DFT results

compound  space group  system  measured  functional  remark  result
rhombohedral Sb2Te3  R-3m, rhombohedral  -  volume = 31.97 Å³/atom (302 K, diffraction)  PBEsol+D3(BJ)  -  volume per atom 30 Å^3/atom
hexagonal KNa2Te3  P-62m, hexagonal  -  -  SevenNet-l3i5 (machine-learned potential)  -  VRH shear modulus G 6.24 GPa; E_Hill 16.98 GPa
sphalerite-type CdTe  -  -  electron mass = 0.0963 m_e (polaron mass, at resonance energy 1.28 meV, cyclotron resonance)  DFT-PBE  -  electron effective mass 0.05 m0
monoclinic Ge4SSe2Te  Pm, monoclinic  uniaxially strained by +1% along [010], zero transverse strain  -  rev-vdW-DF2  -  electron effective mass 0.23 m0
rhombohedral CoN2Zr  R-3m, rhombohedral  -  -  SevenNet-0 (machine-learned potential)  not the ground state; doubtful: it relaxed to a cell whose proportions differ from the given one's by over 8%  wavenumber of the lowest-lying optical phonon at the Brillouin zone centre (negative if imaginary) -154.2 cm-1
rhombohedral AlSb  R-3m, rhombohedral  under 2 GPa  -  DFT (LDA)  -  wavenumber of the lowest-lying optical phonon at the Brillouin zone centre (negative if imaginary) 65.50 cm-1
rhombohedral BiInNi2O6  R3, rhombohedral  -  -  DFT-PBEsol  -  cell length a 5.319 Å; cell length c 13.15 Å; ρ 8.305 g/cm^3; average nearest-neighbour interatomic distance 1.995 Å
hexagonal ClLi  P63/mmc, hexagonal  -  ClLi (NaCl type, Fm-3m): static permittivity = 11.05  RPBE+D3  -  static dielectric constant ε0 18
monoclinic HfN6Nb5  C2/m, monoclinic  -  -  MACE-MPA-0 (machine-learned potential)  -  VRH shear modulus G 96.15 GPa; E_Hill 259.6 GPa; ν_VRH 0.350; longitudinal wave speed cL in a polycrystal 6.810 km/s; transverse acoustic velocity vT in polycrystalline form 3.274 km/s; Debye temperature from elastic constants 489.6 K
orthorhombic KO6ScTi2  Amm2, orthorhombic  -  -  SevenNet-0 (machine-learned potential)  without LO-TO splitting  top zone-centre optical mode 744 cm-1
orthorhombic NbO8TaY2  Pnc2, orthorhombic  -  -  DFT-PBEsol  -  electron effective mass 1.10 m0
ScGaIn2N4  P-42m  -  -  DFT-PBEsol  -  wavenumber of the lowest-lying optical phonon at the Brillouin zone centre (negative if imaginary) 114.3 cm-1; direction-averaged optical dielectric constant 7.105; direction-averaged n(0) 2.666